HSE12+SOC predicts that Ca2Al3Ga5 (Pm) has an electronic DOS in a window of about ±0.2 eV centered on the Fermi energy of 0.131 states/eV per atom.

B1WC predicts that 36H-CSi has a calculated energy band gap of 2.80 eV. When CSi (phase not stated) is measured, the band gap is 3.0 eV (298 K).

DFT-PBEsol gives Cs2ReCl6 (Fm-3m) a calculated energy band gap of 0.92 eV.

DFT-r2SCAN gives Co₂La₂NiPt (Pmma) (Pmma order with 0% unlike pairs) a calculated energy band gap of 0.00 eV.

r2SCAN+D3(BJ) gives C₁₄H₁₄B₂N₂O₁₂Pt (P-1) (at 1.5 GPa) a mean atomic volume of 9.0 Å^3/atom. When C14H14B2N2O12Pt (P-1) at ambient pressure is measured, the volume is 9.90 Å³/atom (173 K, diffraction).

r2SCAN+SOC predicts that AgLuMo₂O₈ (P-3m1) (remark: doubtful) has a conduction-band effective mass of 2.55 mₑ.

HSE06+D3(BJ) gives ordered NbS₀.₅Se₀.₅Te (P3m1) (P3m1 order with 4% unlike pairs) a calculated energy band gap of 0.00 eV.

LAK predicts that ordered PbS₀.₄Se₀.₂Te₀.₄ (I4mm) (+2.4% biaxial strain in the (110) plane, other dimensions held) has a strain energy of 9.223 meV atom⁻¹ and a half-trace of the in-plane stress tensor (compression negative) of 1.720 GPa.

MS-B86bl predicts that TaW₂ (Fd-3m) has an electronic DOS in a window of about ±0.2 eV centered on the Fermi energy of 0.899 states/eV per atom.

EAM (force field) predicts that AlCu₃Ti (R-3m) (R-3m order with 57% unlike pairs) has a mean atomic volume of 14.1 Å^3/atom.

HISS gives Al₃Co₅ (P3m1) a calculated energy band gap of 0.00 eV.

PBEsol+D3 gives F₃P (Ama2) (-1.5% biaxial strain in the (100) plane) (remark: doubtful) a reciprocal of the direction-averaged inverse hole effective mass of 5.804 mₑ.

DFT-PBEsol predicts that ScRh4In3 (Pmmm) (+1.5% uniaxial strain along [010]) has an electronic DOS in a window of about ±0.2 eV centered on the Fermi energy of 0.296 states/eV per atom, a strain energy of 1.588 meV atom⁻¹ and a uniaxial normal stress (compression negative) of 2.278 GPa.

mBEEF gives PSb₂Sc₄Se (P4/mmm) a mean atomic volume of 22.5 Å^3/atom.

DFT-HSE06 predicts that AgIn₂MnTe₄ (I-42m) (+3% biaxial strain in the (001) plane) has an electronic DOS in a window of about ±0.2 eV centered on the Fermi energy of 0.285 states/eV per atom, a spin polarization around the Fermi energy of -50.40 % and a largest local spin magnetic moment μ_spin of 4.434 μB.

vdW-DF3-opt2 gives La4Co2ZnCd2 (Pm) (+3% biaxial strain in the (001) plane) an electronic DOS in a window of about ±0.2 eV centered on the Fermi energy of 0.822 states/eV per atom.

optB88-vdW gives ordered Ba₀.₅Sr₀.₅LaNO (R3m) (R3m order with 10% unlike pairs) (remark: doubtful: it includes the strain energy of another functional's geometry) a total energy minus that of the R3m configuration in which 40% of pairs are unlike of 53.29 meV atom⁻¹.

PET-OMat-S (machine-learned potential) predicts that Co₆CrW (Pmm2) has a θD^el of 499.1 K.

DFT-r2SCAN predicts that Ru2Ni6Si3Ge (Pm) (-1% biaxial strain in the (100) plane) has a longest center-to-vertex distance in the Si coordination polyhedron of 2.550 angstrom and a strain perpendicular to the (100) plane of 1.279 %.

PET-MAD-S 1.6 (machine-learned potential) gives ordered Zn₁.₅Cd₀.₅GaNO₂ (P1) (-1.5% uniaxial strain along [100]) a strain energy of 1.722 meV atom⁻¹ and a uniaxial normal stress (compression negative) of -2.929 GPa.

PET-OMat-S (machine-learned potential) predicts that AsCu₅Ti (P4/mmm) has a polycrystalline shear modulus in the Voigt-Reuss-Hill approximation of 17.39 GPa, a VRH-averaged elastic modulus E of 49.61 GPa, an elastic modulus C11 of 117.4 GPa, an elastic modulus C12 of 109.5 GPa, an elastic modulus C13 of 105.7 GPa and an elastic modulus C33 of 136.4 GPa.

r2SCAN+D3(BJ) gives C26H16O2 (P21/c) (+3% biaxial strain in the (010) plane, other dimensions held) a mean nearest-neighbour (NN) spacing of 1.164 angstrom, a d_min(C–first shell) of 1.077 angstrom and a longest center-to-vertex distance in the C coordination polyhedron of 1.446 angstrom.

bond-order (force field) predicts that ordered Cd₀.₃₇₅Zn₀.₆₂₅Te (R3m) has an elastic modulus C44 of 19.03 GPa, a polycrystalline Poisson's ratio ν (Hill average) of 0.328, a longitudinal acoustic velocity (polycrystalline average) of 3.381 km s⁻¹, a shear sound speed (polycrystalline) of 1.713 km s⁻¹ and a θD^el of 184.5 K.

DFT-PBEsol gives InAl2Ga2Sb5 (Cm) (Cm order) a mean atomic volume of 30.0 Å^3/atom.

DFT-r2SCAN predicts that In₅LiS₄Se₄ (P-42m) (+2% uniaxial strain along [110]) has a calculated min. direct gap of 1.528 eV.

DFT-HSE06 predicts that reidite (ZrSiO4) (I41/a) (+0.75% biaxial strain in the (110) plane) has a lattice parameter c of 10.57 angstrom, a theoretical density of 5.138 g/cm³, a mean nearest-neighbour (NN) spacing of 1.731 angstrom, a d_min(O–first shell) of 1.649 angstrom, a longest center-to-vertex distance in the O coordination polyhedron of 1.653 angstrom and a strain perpendicular to the (110) plane of -0.531 %. Measurements on unstrained ZrSiO4 (I41/a) find a = 4.734, c = 10.51 Å (diffraction). Measurements on unstrained ZrSiO4 (reidite, scheelite type, I41/a) find a density of 5.16 g/cm³.

PET-OMat-S (machine-learned potential) predicts that ordered ZnSn₀.₅Ge₀.₅As₂ (Ama2) has an E_f of -0.14 eV/atom.

PET-OMAD-S+D3(BJ) (machine-learned potential) predicts that Al₇As₅Sb₂ (R3m) has a wavenumber of the lowest-lying optical phonon at the Brillouin zone centre (negative if imaginary) of 32.96 1/cm.

HSE06+D3 predicts that SrPtCl6 (R-3m) (on the lattice of SrPtBr6) (remark: doubtful) has a conduction-band effective mass of 0.69 mₑ.

DFT-HSE06 predicts that Fe6In2N (Fm-3m) has a magnetization M of 1.83 Bohr magnetons per atom.

MACE-MPA-0 (machine-learned potential) gives Pt₆SnTa (P4/mmm) (remark: without LO-TO splitting) an ω_max(Γ) of 164 1/cm.

MACE-MPA-0 (machine-learned potential) predicts that Co₄Fe₃Si (I4₁/amd) has a bulk modulus of 213 GPa.